First-principles data

| Compound | Space group | System | observed | Method | Remark | Result |
|---|---|---|---|---|---|---|
| Ru2CuAl | Fm-3m | - | - | PET-OMat-S (machine-learned potential) | - | lowest Γ-point phonon frequency excluding acoustic modes (imaginary reported as negative) 137.1 cm^-1 |
| Ta4CuNi2 | Cmmm | - | - | WC | - | calculated bandgap 0.00 eV |
| MnO | P42/mmc | - | MnO (Fm-3m): highest zone-centre phonon = 267 cm⁻¹ (295 K, infrared reflectivity) | HSE06 | not the ground state; doubtful; without LO-TO splitting | top zone-centre optical mode 594 cm^-1 |
| V4Mo3 | R-3m, No. 166 | - | - | TM | - | near-Fermi-level density of states (DOS, window half-width ≈ 0.2 eV) 0.906 states/eV per atom |
| alpha-titanium | - | applied [0001]–[11-20] shear of +1.8% | - | r2SCAN | - | avg. NN distance rNN 2.850 Å; minimum first-shell coordination distance d_min of Ti 2.850 Å; maximum distance from Ti to its first-shell neighbors 2.936 Å |
| Cs2K2OAt2 | I4/mmm, No. 139 | - | - | r2SCAN+D3(BJ) | - | volume 41.1 Å^3/atom |
| Y4MgAg | P4/mmm, No. 123 | - | - | MACE-MPA-0 (machine-learned potential) | - | GH 20.05 GPa; VRH-averaged elastic modulus E 51.52 GPa; stiffness matrix element C11 68.35 GPa; stiffness matrix element C12 23.37 GPa; stiffness matrix element C13 34.59 GPa; stiffness matrix element C33 42.81 GPa |
| GeTeI | P-1, No. 2 | - | - | r2SCAN+D3(BJ) | - | frequency of the highest optical mode at Γ in the computed cell 277.5 cm^-1 |
| MoZnInF6 | P312, No. 149 | - | - | PBEsol | - | compression modulus 36 GPa |
| NaIr2 | Fd-3m, No. 227 | - | - | HSE06 | - | Voigt-Reuss-Hill Poisson ratio ν_VRH 0.349 |
| Mg2CdSnTe4 | P2/m | - | - | SevenNet-0 (machine-learned potential) | - | GH 19.07 GPa; VRH-averaged elastic modulus E 50.38 GPa; frequency of the highest optical mode at Γ in the computed cell 212.9 cm^-1; Voigt-Reuss-Hill Poisson ratio ν_VRH 0.321; polycrystalline longitudinal sound velocity 3.573 km s⁻¹; transverse sound velocity vt of the polycrystalline aggregate 1.835 km s⁻¹ |
| SnHfSi2O8 | C2/m, No. 12 | - | - | PET-OMAD-S (machine-learned potential) | - | GH 130.2 GPa; VRH-averaged elastic modulus E 331.5 GPa; Voigt-Reuss-Hill Poisson ratio ν_VRH 0.273; polycrystalline longitudinal sound velocity 7.921 km s⁻¹; transverse sound velocity vt of the polycrystalline aggregate 4.425 km s⁻¹; Debye temperature (elastic) 680.4 K |